Compound & Symmetry & Case & expt. & Functional & Remark & Average volume per atom [Å³ per atom] \\
\hline
MoAs2 & C2/m & -0.8% biaxial strain in the (001) plane & unstrained MoAs2 (C2): volume 16.77 Å³/atom (diffraction) & DFT (r2SCAN) & - & 16.8 \\
Au$_{2}$ZnGeTe$_{4}$ & #121 & - & - & hybrid DFT (HSE06) & - & 30.1 \\
NbWMoSi$_{6}$ & #42 & - & - & r2SCAN+SOC & - & 13.8 \\
ScAl$_{5}$N$_{6}$ & #156 & - & - & PET-MAD-S 1.6 (machine-learned potential) & - & 11.1 \\
NbOsSb & F-43m & - & - & HSE12 & - & 19.4 \\
RbKNa$_{2}$SeS & #44 & - & - & DFT-PBEsol & - & 27.9 \\
PbSnO$_{3}$ & #160 & - & PbSnO3 (Fd-3m): volume 15.39 Å³/atom (diffraction) & DFT-PBEsol & doubtful: two programs disagree under PBEsol & 13.8 \\
ferruccite (NaBF$_{4}$) & #63 & at 3 gigapascals & NaBF4 (Cmcm) at ambient pressure: volume 12.11 Å³/atom (diffraction) & PET-OMat-S (machine-learned potential) & - & 11.4 \\
Ti$_{4}$Co$_{2}$AlGa$_{5}$ & #107 & - & - & PET-OMat-S (machine-learned potential) & - & 14.5 \\
CaScCu$_{2}$Si$_{2}$ & #164 & - & - & DFT (r2SCAN) & - & 17.6 \\
TlKF$_{2}$ & #166 & - & - & PET-MAD-S 1.6 (machine-learned potential) & - & 20.2 \\
Y$_{2}$Ge$_{2}$O$_{7}$ & #12 & biaxial ε$_{∥}$ = -1%, (001) plane & unstrained Y2Ge2O7 (P43212): volume 13.01 Å³/atom (295 K, diffraction) & PBEsol+SOC & - & 13.9 \\
LaCuP & #194 & - & - & SCAN & - & 19.8 \\
CsN$_{3}$ & #166 & - & - & PBEsol+D3(BJ) & - & 25.6 \\
InAlP$_{2}$ & #122 & biaxial ε$_{∥}$ = +3%, (001) plane & - & DFT-PBEsol & - & 23.3 \\
Be$_{2}$CdHgS$_{4}$ & #82 & - & - & DFT-PBEsol & - & 18.7 \\
SnSiGe$_{2}$ & #6 & - & - & hybrid DFT (HSE06) & - & 25.0 \\
Ba2InTaO6 & Fm-3m & - & - & DFT (r2SCAN) & - & 14.3 \\
EuMnSbF & Pmmn & at 3 GPa & EuMnSbF (P4/nmm) at ambient pressure: volume 21.93 Å³/atom (293 K, diffraction) & PET-OMat-S (machine-learned potential) & - & 18.8 \\
pyrite-type SiN$_{2}$ & - & - & - & DFT (r2SCAN) & - & 7.3 \\
PbSiGe6 & I-4 & +1% biaxial strain in the (001) plane & - & PET-OMAD-S (machine-learned potential) & - & 24.5 \\
SnPbGe$_{2}$Si$_{8}$ & #1 & biaxial ε$_{∥}$ = +1.2%, (010) plane & - & DFT-PBEsol & - & 23.1 \\
Mg3Zn2Se5 & I-4m2 & - & - & vdW-DF-cx & - & 24.9 \\
Ti$_{3}$C$_{2}$N & #164 & +1.6% uniaxial strain parallel to [1-100] & - & GFN1-xTB (tight binding) & - & 9.7 \\
ScGa$_{2}$AlN$_{4}$ & #65 & - & - & PET-MAD-S 1.6 (machine-learned potential) & - & 9.6 \\
InAl3N4 & R3m & - & - & CHGNet 0.3.0 (machine-learned potential) & - & 11.9 \\
Tl$_{2}$BaCd$_{2}$O$_{4}$ & #12 & - & - & MACE-MPA-0+D3(BJ) (machine-learned potential) & - & 20.3 \\
KLi$_{2}$CuO$_{2}$ & #139 & - & - & SevenNet-l3i5 (machine-learned potential) & - & 13.4 \\
AuLi4 & I4/mmm & - & - & r2SCAN+SOC & - & 17.2 \\
CoNiVSi$_{3}$ & #24 & - & - & AM05 & - & 12.8 \\
K$_{6}$AgAuO$_{2}$ & #187 & - & - & DFT (r2SCAN) & - & 31.3 \\
SrPtSn & #129 & - & SrPtSn (Pnma): volume 23.97 Å³/atom (diffraction) & DFT-PBEsol & - & 26.2 \\